First-principles data

Q: What does DFT-LDA give for Hg₂AsBr (R3m, #160)?
A: The elastic constant C33 is 46.08 GPa and the elastic constant C44 is 1.03 GPa.

Q: What does r2SCAN meta-GGA give for Ca4P2O (I4/mmm) (on the lattice of Ca4As2O)?
A: The elastic constant C33 is 105.7 GPa, the elastic constant C44 is 41.34 GPa, the Poisson's ratio (Hill average) is 0.186, the longitudinal speed of sound in a polycrystal is 6.771 km/s, the transverse speed of sound in a polycrystal is 4.207 km/s and the elastic Debye temperature is 487.3 K.

Task: estimate the DFT (PBEsol) result for GaBAs2 (P3m1).
Answer: elastic constant C33 245.2 GPa, elastic constant C44 49.87 GPa, Poisson's ratio (Hill average) 0.232, Vickers hardness (empirical estimate) 9.018 GPa, longitudinal speed of sound in a polycrystal 5.655 km/s and transverse speed of sound in a polycrystal 3.339 km/s

Task: estimate the DFT (PBE) result for RhPtPb₄ (I422, #97).
Answer: elastic constant C33 120.3 GPa, elastic constant C44 17.22 GPa, Poisson's ratio (Hill average) 0.359, longitudinal speed of sound in a polycrystal 2.869 km/s, transverse speed of sound in a polycrystal 1.344 km/s and elastic Debye temperature 156.8 K

Experimentally, ZnSe (F-43m) has a longitudinal speed of sound of 4.37 km/s, a transverse speed of sound of 2.46 km/s and a Debye temperature of 276 K (calorimetric, T→0 limit from published cryogenic heat capacities). Experimentally, ZnSe (zinc blende, F-43m) has a Poisson's ratio of 0.28.
Q: What does DFT (PBEsol) give for wurtzite ZnSe (P63mc) (started as wurtzite)?
A: The elastic constant C33 is 124.3 GPa, the elastic constant C44 is 23.33 GPa, the Poisson's ratio (Hill average) is 0.312, the longitudinal speed of sound in a polycrystal is 4.390 km/s, the transverse speed of sound in a polycrystal is 2.293 km/s and the elastic Debye temperature is 270.9 K.

Task: estimate the DFT-LDA result for barium aluminum tantalate (P4/mmm, #123).
Answer: elastic constant C33 266.3 GPa and elastic constant C44 132.0 GPa

Task: estimate the DFT-LDA result for CaHfNi₂C₂ (P4̄m2, #115).
Answer: elastic constant C33 214.0 GPa and elastic constant C44 34.37 GPa

Task: estimate the DFT (PBE) result for Al2AsSb (P-4m2) (on the lattice of Ga2AsSb).
Answer: elastic constant C33 85.98 GPa, elastic constant C44 41.96 GPa, Poisson's ratio (Hill average) 0.248, longitudinal speed of sound in a polycrystal 5.082 km/s, transverse speed of sound in a polycrystal 2.942 km/s and elastic Debye temperature 324.3 K

Task: estimate the DFT (PBEsol) result for SrSnPCl (R3m, #160).
Answer: elastic constant C33 23.23 GPa and elastic constant C44 11.67 GPa

In experiments on Li (Im-3m), the plasma energy is 6.4 eV (by fitting optical data) and the plasma energy is 6.4 eV (Drude fit to optical data).
Task: estimate the DFT (PBEsol) result for hcp lithium.
Answer: elastic constant C33 30.35 GPa, elastic constant C44 4.71 GPa, Drude plasma energy (mean over directions) 6.504 eV, Drude plasma energy (in the basal plane) 6.425 eV, Drude plasma energy (along c) 6.661 eV and resistivity times mean free path, ρλ (mean over directions) 9.633 10⁻¹⁶ Ω m²

Q: What does DFT (PBEsol) give for GaAlN₂ (P3m1, #156)?
A: The elastic constant C33 is 383.2 GPa, the elastic constant C44 is 97.59 GPa, the Poisson's ratio (Hill average) is 0.258, the Vickers hardness (empirical estimate) is 17.06 GPa, the longitudinal speed of sound in a polycrystal is 8.552 km/s and the transverse speed of sound in a polycrystal is 4.882 km/s.

Task: estimate the DFT (PBE) result for Sc₂AlN₃ (P3̄m1, #164).
Answer: elastic constant C33 465.3 GPa, elastic constant C44 133.6 GPa, Poisson's ratio (Hill average) 0.222, longitudinal speed of sound in a polycrystal 9.824 km/s, transverse speed of sound in a polycrystal 5.874 km/s and elastic Debye temperature 884.2 K

Experiment gives AlPO4 (α-quartz type, P3121) a Poisson's ratio of 0.09 (298 K, Hill average from single-crystal constants, ultrasonic pulse), a longitudinal speed of sound of 5.29 km/s (298 K, Hill average from single-crystal constants, ultrasonic pulse), a transverse speed of sound of 3.55 km/s (298 K, Hill average from single-crystal constants, ultrasonic pulse) and a Debye temperature of 492.5 K (298 K, from elastic constants, ultrasonic pulse).
Task: estimate the DFT (PBE) result for aluminum phosphate (I4̄, #82).
Answer: elastic constant C33 62.43 GPa, elastic constant C44 21.10 GPa, Poisson's ratio (Hill average) 0.083, longitudinal speed of sound in a polycrystal 4.970 km/s, transverse speed of sound in a polycrystal 3.353 km/s and elastic Debye temperature 434.3 K

Q: What does r2SCAN+rVV10 give for SnGe₃ (P4̄m2, #115)?
A: The elastic constant C33 is 106.3 GPa, the elastic constant C44 is 52.53 GPa, the Poisson's ratio (Hill average) is 0.227, the Vickers hardness (empirical estimate) is 6.406 GPa, the longitudinal speed of sound in a polycrystal is 4.678 km/s and the transverse speed of sound in a polycrystal is 2.781 km/s.

Q: What does r2SCAN meta-GGA give for Ta4NbC5 (P-6m2) (on the lattice of Ta4NbN5)?
A: The elastic constant C33 is 853.0 GPa, the elastic constant C44 is 94.72 GPa, the Poisson's ratio (Hill average) is 0.318, the longitudinal speed of sound in a polycrystal is 6.621 km/s, the transverse speed of sound in a polycrystal is 3.421 km/s and the elastic Debye temperature is 516.0 K.

Task: estimate the DFT (PBEsol) result for YAgZnP₂ (P3m1, #156).
Answer: elastic constant C33 156.3 GPa, elastic constant C44 28.60 GPa, Poisson's ratio (Hill average) 0.305, longitudinal speed of sound in a polycrystal 5.120 km/s, transverse speed of sound in a polycrystal 2.711 km/s and elastic Debye temperature 340.1 K

Q: What does optB88-vdW give for CdCl2-type cadmium bromide?
A: The elastic constant C33 is 26.46 GPa, the elastic constant C44 is 6.25 GPa and the Poisson's ratio (Hill average) is 0.303.

Q: What does GFN1-xTB (tight binding) give for MoSi₃C₄ (P3m1, #156)?
A: The elastic constant C33 is 317.9 GPa, the elastic constant C44 is 47.09 GPa, the Poisson's ratio (Hill average) is 0.323, the longitudinal speed of sound in a polycrystal is 7.988 km/s, the transverse speed of sound in a polycrystal is 4.086 km/s and the elastic Debye temperature is 595.2 K.

When AgGaTe2 (I-42d) is measured, the longitudinal speed of sound is 2.99 km/s and the Debye temperature is 212 K (chalcopyrite).
Task: estimate the DFT (PBEsol) result for silver gallium telluride (I4̄2d, #122).
Answer: elastic constant C33 61.93 GPa, elastic constant C44 24.63 GPa, Poisson's ratio (Hill average) 0.335, longitudinal speed of sound in a polycrystal 3.492 km/s, transverse speed of sound in a polycrystal 1.741 km/s and elastic Debye temperature 187.5 K

Task: estimate the DFT (PBE) result for GeSi9 (I-4m2).
Answer: elastic constant C33 148.1 GPa, elastic constant C44 72.74 GPa and hole mass (harmonic mean over directions) 0.206 m_e

In experiments on MgSiO3 (Pnma), the longitudinal speed of sound is 11.03 km/s (isotropic average of Brillouin elastic constants). In experiments on MgSiO3 (enstatite, Pbca), the Debye temperature is 719 K. In experiments on MgSiO3 (orthorhombic), the Poisson's ratio is 0.216 (single crystal, 298 K, Hill average from single-crystal elastic constants, Brillouin scattering). In experiments on MgSiO3 (perovskite, Pnma), the transverse speed of sound is 6.49 km/s (298 K, ultrasonic).
Task: estimate the DFT (PBEsol) result for magnesium metasilicate (R3c, #161).
Answer: elastic constant C33 380.6 GPa, elastic constant C44 139.6 GPa, Poisson's ratio (Hill average) 0.236, longitudinal speed of sound in a polycrystal 10.40 km/s, transverse speed of sound in a polycrystal 6.108 km/s and elastic Debye temperature 990.9 K

In the lab, CdGa2S4 (phase not stated) shows a Debye temperature of 373 K (80 K, calorimetric, effective value from heat capacity at the stated temperature).
Task: estimate the PBE+D3 result for defect chalcopyrite cadmium thiogallate (I4̄, #82).
Answer: elastic constant C33 55.65 GPa, elastic constant C44 33.54 GPa, Poisson's ratio (Hill average) 0.279, longitudinal speed of sound in a polycrystal 4.249 km/s, transverse speed of sound in a polycrystal 2.352 km/s and elastic Debye temperature 275.4 K

Task: estimate the r2SCAN meta-GGA result for Si₂SnGe (P4̄m2, #115).
Answer: elastic constant C33 125.8 GPa, elastic constant C44 61.65 GPa, Poisson's ratio (Hill average) 0.215, Vickers hardness (empirical estimate) 7.684 GPa, longitudinal speed of sound in a polycrystal 5.742 km/s and transverse speed of sound in a polycrystal 3.459 km/s

Q: What does DFT (PBE) give for ScGaN₂ (P3m1, #156) (at the lattice parameters of ScInN₂)?
A: The elastic constant C33 is 141.4 GPa and the elastic constant C44 is 53.61 GPa.

Q: What does DFT (PBE) give for KSbS₂ (R3̄m, #166) (at the lattice parameters of KYS₂)?
A: The elastic constant C33 is 69.49 GPa and the elastic constant C44 is 26.81 GPa.

Task: estimate the DFT (PBE) result for Cu₂AlGaO₄ (P3̄m1, #164).
Answer: elastic constant C33 482.6 GPa, elastic constant C44 34.38 GPa, Poisson's ratio (Hill average) 0.316, longitudinal speed of sound in a polycrystal 6.771 km/s, transverse speed of sound in a polycrystal 3.512 km/s and elastic Debye temperature 529.5 K

Q: What does DFT (PBEsol) give for sodium yttrium sulfide (R3̄m, #166)?
A: The elastic constant C33 is 68.91 GPa, the elastic constant C44 is 26.65 GPa, the Poisson's ratio (Hill average) is 0.232, the longitudinal speed of sound in a polycrystal is 5.249 km/s, the transverse speed of sound in a polycrystal is 3.101 km/s and the elastic Debye temperature is 364.6 K.

Q: What does DFT-LDA give for hexagonal sodium phosphide?
A: The elastic constant C33 is 71.08 GPa, the elastic constant C44 is 12.91 GPa, the Poisson's ratio (Hill average) is 0.250, the longitudinal speed of sound in a polycrystal is 5.308 km/s, the transverse speed of sound in a polycrystal is 3.066 km/s and the elastic Debye temperature is 361.9 K.

Q: What does DFT (PBEsol) give for Al₄Ta₃C₆ (R3̄m, #166)?
A: The elastic constant C33 is 428.6 GPa and the elastic constant C44 is 147.1 GPa.

Task: estimate the DFT (PBEsol) result for ThNi4Al8 (I4/mmm).
Answer: elastic constant C33 256.3 GPa, elastic constant C44 74.84 GPa, Poisson's ratio (Hill average) 0.235, longitudinal speed of sound in a polycrystal 6.462 km/s, transverse speed of sound in a polycrystal 3.805 km/s and elastic Debye temperature 514.8 K

Q: What does DFT (PBEsol) give for CsO₃Cl (R3m, #160) (at the lattice parameters of RbO₃Cl)?
A: The elastic constant C33 is 22.26 GPa, the elastic constant C44 is 12.01 GPa, the Poisson's ratio (Hill average) is 0.310, the longitudinal speed of sound in a polycrystal is 3.212 km/s, the transverse speed of sound in a polycrystal is 1.685 km/s and the elastic Debye temperature is 215.8 K.

As measured, ZnO (P63mc) has a longitudinal speed of sound of 5.96 km/s (Voigt-Reuss-Hill average of measured elastic constants) and a Debye temperature of 415 K. As measured, ZnO (wurtzite, P63mc) has a Poisson's ratio of 0.353 (single crystal, 298 K, Hill average from single-crystal constants, ultrasonic pulse) and a transverse speed of sound of 2.857 km/s (single crystal, 298 K, Hill average from single-crystal constants, ultrasonic pulse).
Q: What does WC give for body-centered tetragonal zinc oxide?
A: The elastic constant C33 is 237.6 GPa, the elastic constant C44 is 37.75 GPa, the Poisson's ratio (Hill average) is 0.379, the longitudinal speed of sound in a polycrystal is 5.795 km/s, the transverse speed of sound in a polycrystal is 2.560 km/s and the elastic Debye temperature is 371.2 K.